| formula | symmetry | system | method | result | lab value |
|---|---|---|---|---|---|
| Tl2NiH4 | I4/mmm | - | r2SCAN | density of states within about 0.2 eV of the Fermi level 0.225 states/eV per atom | - |
| cubic InS (indium(II) sulfide) | Pm-3m, #221 | - | r2SCAN | energy of formation -0.26 eV per atom | InS (Pnnm): formation enthalpy = -138.1 kJ/mol (298.15 K) |
| monoclinic ordered CBr0.5I0.5 | C2/c, #15 | - | r2SCAN+D3(BJ) | hole mass (harmonic mean over directions) 1.164 m_e | - |
| orthorhombic Co4Fe5Si3 | Imm2, #44 | - | r2SCAN | energy of formation -0.37 eV per atom | - |
| rhombohedral ZnAl2Se4 (zinc aluminum selenide) | R-3m, #166 | - | vdW-DF-C09 | calculated band gap 1.11 eV | ZnAl2Se4 (I-4): band gap = 3.68 eV (single crystal, 10 K, direct, from A exciton series limit, E\|\|c, excitonic reflection spectra) |
| Sc2Si3 | Immm | - | optPBE-vdW | density of states within about 0.2 eV of the Fermi level 0.258 states/eV per atom | - |
| monoclinic ordered Hf0.5Ti0.5SnS4 | C2/m, #12 | +3.6% isotropic strain within the (001) plane | PBEsol | energy relative to the unstrained cell 14.59 meV/atom; mean in-plane stress, positive in tension 2.874 GPa | - |
| YAlO3 | R-3c | - | r2SCAN | bulk modulus 213 GPa | YAlO3 (Pnma): bulk modulus = 200.4 GPa |
| ordered Hf0.75Ti0.25S2 | - | two-dimensional (2D) nanosheet, lattice parameters set to Hf3TiSe8 values | r2SCAN | calculated smallest direct gap 1.168 eV | - |
| tetragonal Ba2MgMoO6 | P4/mmm, #123 | ordered P4/mmm structure with 33% unlike-atom pairs | LDA | calculated band gap 0.00 eV | Ba2MgMoO6 (Fm-3m): band gap = 2.7 eV (powder, diffuse reflectance) |
| ScOI | C2/m | -3% biaxial strain in the (100) plane | r2SCAN+D3(BJ) | calculated band gap 2.19 eV | - |
| tetragonal As4In2PbZn | I-42m, #121 | - | SG4 | bulk modulus 56 GPa | - |